According to r2SCAN+D3(BJ), water [I4₁/amd] has a ΔE_f of -1.07 eV/atom. Experiment gives H2O (ice, P63/mmc) a formation enthalpy of -292.72 kJ/mol (298 K).

At the HSE level, an ultrathin sheet of zirconium tin selenide ZrSnSe₄ (under an in-plane biaxial strain of -1.5%) shows an electron affinity (EA) of 6.03 eV.

At the GGA-PBE level, thallium bismuth selenide [R3̄m] (with the lattice vectors of TlBiS₂) shows an electronic density of states near the Fermi level (within about 0.2 eV) of 0.012 states/eV per atom.

At the MACE-MPA-0 (machine-learned potential) level, the lead hafnium titanium oxide Pb₂HfTiO₆ [P4/mmm] (remark: without LO-TO splitting) shows a top zone-centre optical mode of 718 1/cm.

At the GGA-PBE level, the indium molybdenum oxide In₂MoO₆ [P4₂/mnm] (with the lattice vectors of Ga₂MoO₆) shows a theoretical E_g (direct) of 1.442 eV.

According to GGA-PBE, the gallium aluminum phosphide Ga₂AlP₃ [I4̄m2] has a theoretical E_g (direct) of 1.755 eV.

At the HSE level, hafnium silicate [Cmmm] shows a theoretical electronic band gap of 3.56 eV. Measurements on HfSiO4 (amorphous) find a band gap of 6.0 eV.

According to GGA-PBE, an ultrathin sheet of cadmium bromide has a theoretical electronic band gap of 3.39 eV.

According to rev-vdW-DF2, Hf2ZrTi3N6 [Cm] has a V/N of 10.8 Å^3/atom.

At the DFT-LDA level, rock-salt magnesium oxide (biaxial ε_∥ = +1.6%, (001) plane) shows an electron effective mass m* of 0.34 m₀.

At the GGA-PBE level, TiNb [I41/amd] shows a theoretical electronic band gap of 0.00 eV.

According to PET-OMAD-S (machine-learned potential), Zn₂AsBr [R3m] (remark: without LO-TO splitting) has a top zone-centre optical mode of 273 1/cm.

According to r2SCAN+rVV10, L12 TaIr3 [Pm-3m] has an electronic density of states near the Fermi level (within about 0.2 eV) of 0.303 states/eV per atom, a ⟨v_F⟩ of 6.776 10⁵ m/s, a G_H of 235.7 GPa, an aggregate Young's modulus Y (VRH) of 580.6 GPa, an elastic stiffness coefficient c11 of 598.4 GPa and an elastic stiffness coefficient c12 of 241.7 GPa.

At the GGA-PBE level, the silver manganese arsenide Ag₇MnAs₄ [P4̄2m] shows a crystallographic density D_x of 7.304 g/cm3, an average nearest-neighbor distance ⟨d_NN⟩ of 2.572 Å, an a-axis lattice constant of 6.358 Å, a c-axis length of 6.240 Å and a mean first-shell distance ⟨R⟩ for the Ag site of 2.818 Å.

At the LAK level, TiRuO3 [R3c] shows a theoretical E_g (direct) of 0.752 eV.

At the GLLB-SC level, Ge8S3Se4Te [Pm] shows an electron effective mass m* of 0.26 m₀.

At the optB88-vdW level, SnSiO₄ [I4̄] (with the lattice vectors of GeSiO₄) shows a theoretical E_g (direct) of 3.268 eV.

At the DFT-LDA level, titanium monosilicide [Cmmm] (initial space group Amm2) shows a V/N of 13.8 Å^3/atom.

At the DFT-LDA level, LiBiHf2O6 [P4/mmm] (on the lattice of LiBiTi2O6) shows a theoretical E_g (direct) of 2.652 eV.

According to HSEsol, an ultrathin sheet of manganese phosphorus trisulfide (with the lattice vectors of MnPSe₃) has a net magnetization of 1.00 μB/atom.

At the GGA-PBE level, the indium aluminum phosphide InAlP₂ [P4̄m2] shows a V/N of 23.4 Å^3/atom.

According to GGA-PBE, GaH₂F [P4/mmm] has a bulk modulus K of 66 GPa.

At the GGA-PBE level, the lead cadmium chloride PbCdCl₄ [P4/mmm] shows a crystallographic density D_x of 4.810 g/cm3, an average nearest-neighbor distance ⟨d_NN⟩ of 2.919 Å, an a-axis lattice constant of 4.801 Å, a c-axis length of 6.912 Å and a ⟨d⟩ from the Cl site to its 10 NNs of 3.232 Å.

According to RPBE, the yttrium indium nitride YInN₂ [P3m1] has a V/N of 17.5 Å^3/atom.

According to SevenNet-l3i5+D3(BJ) (machine-learned potential), the zinc thallium scandium oxide ZnTlScO₄ [R3m] has an elastic stiffness coefficient c44 of 39.79 GPa, a ν_H of 0.361, a polycrystalline longitudinal sound velocity of 5.327 km s⁻¹, a transverse wave speed c_T in a polycrystalline solid of 2.484 km s⁻¹ and a Debye temperature from elastic constants of 350.2 K.

At the rigid-ion Morse (force field) level, SnGe₂SiO₈ [Cmm2] shows an energy relative to the ordered Cmmm structure of -1.081 meV/atom.

According to GFN1-xTB (tight binding), ruthenium(IV) oxide [P4₂/mnm] (pressure: 3 GPa) has a V/N of 10.4 Å^3/atom. In experiments on RuO2 (P42/mnm) at ambient pressure, the volume is 10.45 Å³/atom (diffraction).

At the rev-vdW-DF2 level, the sodium aluminum arsenide NaAl₂As₂ [R3̄m] shows a ΔE_f of -0.28 eV/atom.

According to GGA-PBE, In₄SbBi₃ [Pmma] (under +2.25% shear between [100] and [001]) (remark: doubtful) has an E_strain of 0.757 meV/atom.

According to SevenNet-0 (machine-learned potential), HZO [P4̄m2] has a frequency of the lowest Γ-point optical mode (negative values denote imaginary frequencies) of 35.02 1/cm.

At the DFT-LDA level, the magnesium mercury sulfide MgHgS₂ [R3m] (-2.4% uniaxial deformation along [112̄0], cell otherwise fixed) shows an average nearest-neighbor distance ⟨d_NN⟩ of 2.430 Å, a shortest S nearest-neighbour distance of 2.408 Å and a first-shell S bond distance (max.) of 2.502 Å.

According to PBE+D3(BJ), I-AuBr [I41/amd] has a V/N of 28.2 Å^3/atom. Experiment gives AuBr (I41/amd) a volume of 27.85 Å³/atom (diffraction).